First-principles data

Task: estimate the DFT-PBE result for HfMo₃N₄ in P2/m, #10.
Answer: V/N 10.5 Å3/atom

Task: estimate the DFT-PBEsol result for SnSiO4 in Cmmm (+2% biaxial strain in the (001) plane, other dimensions held).
Answer: static dielectric constant ε0 14.0

Task: estimate the DFT-r2SCAN result for Mg₃Zn₃In₄N₈ in C2, #5.
Answer: ⟨d⟩ from the In site to its 4 NNs 2.200 angstrom

Q: What does LAK give for TaAl in C2/m, #12 (remark: doubtful: it includes the strain energy of another functional's geometry)?
A: The formation energy per atom is -0.16 eV atom⁻¹.
When TaAl (phase not stated) is measured, the formation enthalpy is -19.2 kcal/mol, or -0.416 eV/atom (298 K).

Q: What does DFT-PBEsol give for Cd₅S₂SeTe₂ in R3m, #160 (ε_biax = -2% in the (0001) plane)?
A: The V/N is 28.4 Å3/atom.

Q: What does DFT-PBE give for SnSi7C8 in P3m1 (+1.6% biaxial strain in the (0001) plane)?
A: The calculated energy gap is 1.12 eV.

Q: What does DFT (LDA) give for IrRh in P4/mmm, #123 (ε_biax = -1.5% in the (001) plane)?
A: The DOS near EF (about ±0.2 eV) is 1.135 states/eV per atom and the average Fermi velocity is 6.017 10⁵ m/s.

Task: estimate the DFT (LDA) result for diamond (carbon).
Answer: K0 472 GPa
As measured, it has a bulk modulus of 420 GPa (diamond, single crystal).

Task: estimate the r2SCAN+rVV10 result for Ti₃Pt₃GeSi₂ in P6̄2m, #189 (ε_biax = -1% in the (0001) plane).
Answer: calculated energy gap 0.00 eV

Task: estimate the PET-MAD-S 1.6 (machine-learned potential) result for Hf₂Nb₂VC₅ in R3m, #160.
Answer: K0 246 GPa

Q: What does DFT-PBE give for α-cristobalite SiO2 in P41212 (+2% uniaxial strain along [110], other dimensions held)?
A: The reciprocal of the direction-averaged inverse hole effective mass is 1.899 m_e.

Task: estimate the DFT-r2SCAN result for ZrNb3Al2C2 in P3m1 (at 1.5 GPa).
Answer: V/N 15.0 Å3/atom

Task: estimate the DFT-PBEsol result for 2H-CuAlO2 in P63/mmc (remark: without LO-TO splitting).
Answer: maximum zone-center phonon frequency (no LO-TO splitting) 835 cm⁻¹
When CuAlO2 (delafossite, R-3m) is measured, the highest zone-centre phonon is 767 cm⁻¹ (powder, Raman spectroscopy).

Q: What does DFT-PBEsol give for CdZnO2 in P3m1 (-1% uniaxial strain along [0001])?
A: The V/N is 13.8 Å3/atom.

Task: estimate the mBJ result for Al₂InGaO₆ in P6̄m2, #187 (at 6 GPa).
Answer: electron effective mass 0.42 m_e

Q: What does MACE-MPA-0 (machine-learned potential) give for Ru₂CoAg in Pmmm, #47?
A: The polycrystalline shear modulus in the Voigt-Reuss-Hill approximation is 67.52 GPa, the polycrystalline Young's modulus (Hill) is 179.7 GPa, the Poisson's ratio (Voigt–Reuss–Hill average) is 0.331, the polycrystalline longitudinal sound velocity is 4.974 km/s, the speed of sound (shear waves, polycrystal) is 2.500 km/s and the Debye temperature from elastic constants is 344.9 K.

Q: What does DFT-r2SCAN give for niobium mononitride in Fm3̄m, #225 (remark: without LO-TO splitting)?
A: The maximum zone-center phonon frequency (no LO-TO splitting) is 354 cm⁻¹.

Q: What does HSE06@PBE give for InGaAl₂N₄ in P4̄2m, #111 ([001] axis strained uniaxially by +0.8%)?
A: The calculated energy gap is 3.09 eV.

Q: What does MACE-MPA-0 (machine-learned potential) give for YScInN₃ in I4mm, #107?
A: The polycrystalline shear modulus in the Voigt-Reuss-Hill approximation is 94.12 GPa, the polycrystalline Young's modulus (Hill) is 232.3 GPa, the second-order elastic constant C11 is 330.8 GPa, the second-order elastic constant C12 is 68.32 GPa, the second-order elastic constant C13 is 101.5 GPa and the second-order elastic constant C33 is 162.9 GPa.

Q: What does DFT-PBE give for VCo₂NiSi₂ in Pmc2₁, #26?
A: The DOS near EF (about ±0.4 eV) is 0.910 states/eV per atom, the spin polarisation of the electronic states near the Fermi level is 15.73 % and the maximum spin magnetic moment on a single atom is 0.897 μB.

Q: What does DFT-PBE give for ScGa₃Al₂P₆ in P3m1, #156?
A: The calculated energy gap is 1.19 eV.

Task: estimate the PET-MAD-S 1.6 (machine-learned potential) result for TlCuTiN₂ in P4̄m2, #115.
Answer: K0 76 GPa

Task: estimate the DFT (LDA) result for In3Ga3Al2N8 in Cm (-1.5% biaxial strain in the (100) plane).
Answer: calculated energy gap 0.81 eV

Task: estimate the DFT-PBE result for ZnCdTe₂ in P3m1, #156 ([112̄0] axis strained uniaxially by -1.5%).
Answer: V/N 32.7 Å3/atom

Q: What does WC give for W3SeO12 in P4 (remark: doubtful: it includes the strain energy of another functional's geometry)?
A: The formation energy per atom is -1.65 eV atom⁻¹.

Q: What does DFT-PBE give for PbZnSeTe in R3m, #160 (remark: without LO-TO splitting)?
A: The maximum zone-center phonon frequency (no LO-TO splitting) is 185 cm⁻¹.

Task: estimate the DFT-PBEsol result for Ti₂HfCN₂ in Immm, #71 (ε_biax = -2.4% in the (100) plane).
Answer: DOS near EF (about ±0.2 eV) 0.304 states/eV per atom, E_strain 23.23 meV atom⁻¹ and mean in-plane stress (negative in compression) -15.53 GPa

Q: What does SevenNet-l3i5 (machine-learned potential) give for a nanosheet of ZrSSe?
A: The formation energy per atom is -1.42 eV atom⁻¹.

Task: estimate the GW (G₀W₀@PBE) result for CdZnSSe in Pmm2, #25 (at 1.5 GPa).
Answer: calculated min. direct gap 1.892 eV
In experiments on Cd0.5Zn0.5S0.5Se0.5 (wurtzite, P63mc), the band gap is 2.45 eV (film, 300 K, optical transmission).

Q: What does DFT-PBEsol give for VNbSe₄ in Cmmm, #65 (ε_biax = -1% in the (001) plane)?
A: The net magnetic moment μ is 0.08 μB/atom.

Q: What does DFT-HSE06 give for Pb₃HfTi₂O₉ in Pm, #6?
A: The calculated energy gap is 3.28 eV.

Task: estimate the DFT-PBE result for NaLiTa₂O₆ in R3, #146.
Answer: formation energy per atom -2.68 eV atom⁻¹